Within DFT (PBEsol), Ti5Ni3Pd3Al in Imm2 (at 12 GPa) is found to have a cell volume per atom of 13.0 A^3/atom.
ZnSc2Zr in P4/mmm was studied in DFT (r2SCAN), where its ΔHf equals -0.21 eV/atom.
Within PET-OMat-S (machine-learned potential), ordered NiGe₀.₅Si₀.₅ in P4/nmm ((001) plane strained biaxially by +3%, remaining dimensions unchanged) is found to have a strain energy of 19.64 meV atom⁻¹ and a mean biaxial stress (tension positive) of 7.775 GPa.
Within evGW@r2SCAN, AlLaO₆W in P312 is found to have a computed smallest direct gap of 5.618 eV.
Within DFT (r2SCAN), Mo2Co5Rh in Amm2 (+2% biaxial strain in the (010) plane) is found to have a total magnetic moment per atom of 0.48 μB per atom.
Within hybrid DFT (HSE06), GeLiNaO₆Te in R3 ((0001) plane strained biaxially by +2%, remaining dimensions unchanged) is found to have a computed smallest direct gap of 4.994 eV, a hole effective mass (harmonic mean over directions) of 4.774 m0, a strain energy of 9.582 meV atom⁻¹ and a mean biaxial stress (tension positive) of 6.675 GPa.
FeNi in R3̄m was studied in hybrid DFT (HSE06), where its mean density of states in a window of roughly ±0.2 eV centred on EF equals 0.504 states/eV per atom, its DOS spin polarization near EF equals -58.71 % and its maximum site-projected spin moment equals 3.234 μB. In experiments on Fe0.5Ni0.5 (alloy, Fm-3m), the ordered moment is 2.54 μB (single crystal, for Fe, 300 K, disordered, neutron scattering).
wurtzite CuH (biaxial ε∥ = +1.2%, (0001) plane) was studied in DFT (PBEsol), where its me* equals 0.16 m0.
Nb₄W₅ in I4/mmm (uniaxial [110] strain of +2.4%) was studied in PET-OMAD-S (machine-learned potential), where its cell volume per atom equals 16.6 A^3/atom.
Within WC, AgMgRbTe₂ in I4̄m2 (remark: doubtful) is found to have a hole effective mass (harmonic mean over directions) of 1.003 m0.
Within DFT (r2SCAN), AuCaCdGe₂ in I4̄m2 is found to have a ΔHf of -0.40 eV/atom.
Sn2CdHgSe4 in P2/m was studied in hybrid DFT (HSE06) (remark: doubtful: it includes the strain energy of another functional's geometry), where its ΔHf equals -0.33 eV/atom.
LiPt₃ in Pm3̄m was studied in DFT (PBEsol), where its crystal density equals 17.55 g/cc, its average nearest-neighbor distance equals 2.706 Å, its a-axis length equals 3.827 Å and its average distance from the Li site to its 12 nearest neighbors equals 2.706 Å.
Within vdW-DF2, pyrochlore Ca₂O₇Ta₂ is found to have a B0 of 144 GPa.
Within BEEF-vdW, HfTa3Nb2Ru6 in P4mm is found to have a cell volume per atom of 16.3 A^3/atom.
CoNiRu in P3m1 was studied in SevenNet-0 (machine-learned potential), where its B0 equals 199 GPa.
LaPtSi₂ in Cmcm was studied in DFT (PBEsol), where its ΔHf equals -1.10 eV/atom.
Within TM, ordered Mo₀.₅W₀.₅Si₂ in P4/nmm (biaxial ε∥ = +2%, (001) plane) is found to have a cell volume per atom of 13.7 A^3/atom.
AlC₂Hf₄Ru in P6̄m2 was studied in SCAN, where its mean density of states in a window of roughly ±0.2 eV centred on EF equals 0.520 states/eV per atom.
Al₂Cl₂SSe in Pm (uniaxial [010] strain of -2.4%) was studied in HSE06+D3, where its a-axis length equals 6.428 Å, its cell length b equals 3.614 Å, its unit cell dimension c equals 6.448 Å, its crystal density equals 2.615 g/cc, its average nearest-neighbor distance equals 2.168 Å and its minimum first-shell coordination distance d_min of S equals 2.297 Å.
Within GFN1-xTB (tight binding), Ir₈Ru in I4/mmm (uniaxial [100] strain of +3%) is found to have a cell volume per atom of 15.3 A^3/atom.
GeMgO₅Sc₂ in P3m1 was studied in r2SCAN+rVV10, where its crystal density equals 4.094 g/cc, its average nearest-neighbor distance equals 2.122 Å, its a-axis length equals 3.183 Å, its unit cell dimension c equals 12.34 Å and its average distance from the Mg site to its 6 nearest neighbors equals 2.162 Å.
LaCoZn3 in Pm-3m was studied in DFT (LDA), where its mean density of states in a window of roughly ±0.2 eV centred on EF equals 0.784 states/eV per atom and its maximum site-projected spin moment equals 0.000 μB.
Within SevenNet-0 (machine-learned potential), F₆InPd in P1̄ (ε = +2.4% along [100], all other strain components zero) is found to have a strain energy of 0.811 meV atom⁻¹ and a uniaxial stress (tension positive) of 0.732 GPa.
Within r2SCAN+D3(BJ), C₂H₁₈CdN₂O₁₂S₂ in P1̄ (biaxial ε∥ = -0.8%, (001) plane) (remark: doubtful: the cell isn't fully relaxed) is found to have a cell volume per atom of 8.7 A^3/atom. When unstrained C2H18CdN2O12S2 (P-1) is measured, the volume is 9.09 Å³/atom (293 K, diffraction).
Within rVV10, C₁₀H₁₀Cl₂HgN₆O₂ in P1̄ is found to have a lowest zone-centre optic mode frequency (negative when imaginary) of 20.21 1/cm.
Within DFT (r2SCAN), Al7P2BiSb4 in R3m is found to have a computed energy gap of 0.25 eV.
Within DFT (LDA), L12 FePd₃ is found to have a total magnetic moment per atom of 1.06 μB per atom. Experimentally, it has a saturation moment per atom of 1 μB (Cu3Au type, approximate value).
Within r2SCAN+D3(BJ), Bi₂O₉Si₃ in P6₃/m is found to have a ΔHf of -2.51 eV/atom.
Ag₃Ca₄Ge in R3̄m (ε = +1.6% along [112̄0], all other strain components zero) was studied in DFT (r2SCAN), where its mean density of states in a window of roughly ±0.2 eV centred on EF equals 0.423 states/eV per atom, its strain energy equals 1.340 meV atom⁻¹ and its uniaxial stress (tension positive) equals 1.220 GPa.
Nb₇Ta₄ in P1̄ (biaxial ε∥ = -0.5%, (001) plane) was studied in BEEF-vdW, where its mean density of states in a window of roughly ±0.4 eV centred on EF equals 1.427 states/eV per atom.
C₄PbSi₄Sn in Cm was studied in rMS-RPBEl, where its computed energy gap equals 0.00 eV.